Calculated properties

AuRbCs2C4N4 (Cc, #9) was studied in HISS+SOC, where its electron effective mass equals 1.33 electron masses.
PbK2I4 (C2/m, #12) was studied in DFT-HSE06, where its mean distance from K to its 8 nearest neighbours equals 3.717 Å.
Within DFT-PBEsol, ordered Sn0.25Ge0.75Te (R3m, #160) (remark: doubtful) is found to have a calculated band gap of 0.00 eV.
Ru3Ga (Fm-3m) (on the lattice of Fe3Ga) was studied in DFT-r2SCAN, where its mean distance to the nearest neighbour equals 2.509 Å and its mean distance from the Ru site to its 8 nearest neighbours equals 2.509 Å.
Within PBE0@PBE, TlYS2 (C2/m, #12) is found to have a calculated band gap of 2.75 eV.
Mg3STe2 (Imm2, #44) was studied in HISS+SOC, where its calculated band gap equals 3.16 eV.
Within DFT (LDA), SnPb2CGe2 (I-4m2) is found to have a volume of 25.7 Å³ per atom.
Within PET-OMat-S (machine-learned potential), BiAuS2 (R-3m, #166) (ε_biax = +0.75% in the (0001) plane) is found to have an energy relative to the unstrained cell of 0.436 meV/atom and a mean in-plane stress, positive in tension of 0.315 GPa.
Experimentally, HfO2 (monoclinic, P21/c) has a smallest direct gap of 5.61 eV (powder, 300 K, diffuse reflectance). HfO2 (Pbcn, #60) was studied in WC, where its calculated smallest direct gap equals 4.676 eV.
Within optB88-vdW, ZnPb4S3Se2 (I4mm, #107) is found to have a calculated smallest direct gap of 0.889 eV.
Within DFT-PBEsol, AlZnAu2In (P3m1, #156) is found to have a density of states within about 0.2 eV of the Fermi level of 0.270 states/eV per atom, a Drude plasma energy (mean over directions) of 7.268 eV, a Drude plasma energy (in the basal plane) of 7.643 eV, a Drude plasma energy (along c) of 6.455 eV, a resistivity times mean free path, ρλ (mean over directions) of 11.45 10⁻¹⁶ Ω m² and a resistivity times mean free path, ρλ (in the basal plane) of 10.48 10⁻¹⁶ Ω m².
Cs5F4Cl (C2/m, #12) (sheared by +2.25% between the [100] and [010] axes) was studied in r2SCAN+D3(BJ)-ATM, where its energy relative to the unstrained cell equals 0.738 meV/atom and its shear stress equals 0.356 GPa.
CuPdRuNb (Pmmm, #47) was studied in HSEsol, where its volume equals 13.8 Å³ per atom.
In the lab, unstrained Ga2ZnGeN4 (alloy, P63mc) shows a band gap of 3.02 eV. Ga2ZnGeN4 (I-42m, #121) (ε_biax = +3% in the (001) plane) was studied in DFT-PBEsol, where its calculated band gap equals 1.38 eV.
KH2I (Pmmn) was studied in r2SCAN+D3(BJ), where its formation energy equals -0.92 eV per atom.
Within DFT-HSE06, Cs2PbCl4Br2 (I4/mmm) is found to have a volume of 36.1 Å³ per atom.